Calculations on rhombohedral CdNbO3 (R-3, rhombohedral) with MACE-MPA-0 (machine-learned potential) yield a C11 of 119.6 GPa, a C12 of 71.91 GPa, a C13 of 40.94 GPa, a C33 of 68.07 GPa and a C44 of -29.90 GPa.
Calculations on rhombohedral CsBrF2 (R-3m, rhombohedral) with PBEsol yield a C11 of 19.20 GPa, a C12 of 11.88 GPa, a C13 of 11.08 GPa, a C33 of 15.14 GPa and a C44 of -1.00 GPa.
Calculations on rhombohedral PdAuSn (R3m, rhombohedral) with PET-OMat-S (machine-learned potential) yield a C11 of 85.19 GPa, a C12 of 78.65 GPa, a C13 of 84.88 GPa, a C33 of 131.4 GPa and a C44 of 43.17 GPa.
With PET-OMAD-S (machine-learned potential), we obtain for Pd2Si (P63/mmc) a C11 of 242.8 GPa, a C12 of 258.6 GPa, a C13 of 152.6 GPa, a C33 of 200.8 GPa and a C44 of 60.25 GPa.
With SevenNet-0 (machine-learned potential), we obtain for Pb2IrO4 (P4/mmm) a C11 of 100.3 GPa, a C12 of 21.96 GPa, a C13 of 23.91 GPa, a C33 of 95.42 GPa, a C44 of 12.95 GPa and a maximum zone-centre vibrational frequency of the computational cell of 641.1 cm^-1.
Calculations on ZrNiAgSi2 (I-4m2) with SevenNet-0 (machine-learned potential) yield a C11 of 160.9 GPa, a C12 of 161.4 GPa, a C13 of 125.9 GPa, a C33 of 218.9 GPa and a C44 of 34.90 GPa.
Calculations on hexagonal CoNiMn2 (P-6m2, hexagonal) with r2SCAN yield a C11 of 461.1 GPa, a C12 of 252.7 GPa, a C13 of 157.7 GPa, a C33 of 548.6 GPa, a Hill-averaged Poisson ratio of 0.308 and a longitudinal wave speed c_L in a polycrystal of 7.051 km s⁻¹.
With r2SCAN, we obtain for YVO3 (Pm-3m) (remark: doubtful) a C11 of 189.2 GPa, a C12 of 213.6 GPa, a C44 of 54.26 GPa and a maximum local spin moment of 1.720 μ_B. Measurements on YVO3 (low-temperature perovskite phase (below 75 K), Pnma) find an ordered moment of 1.72 μB (single crystal, for V, neutron diffraction magnetic refinement).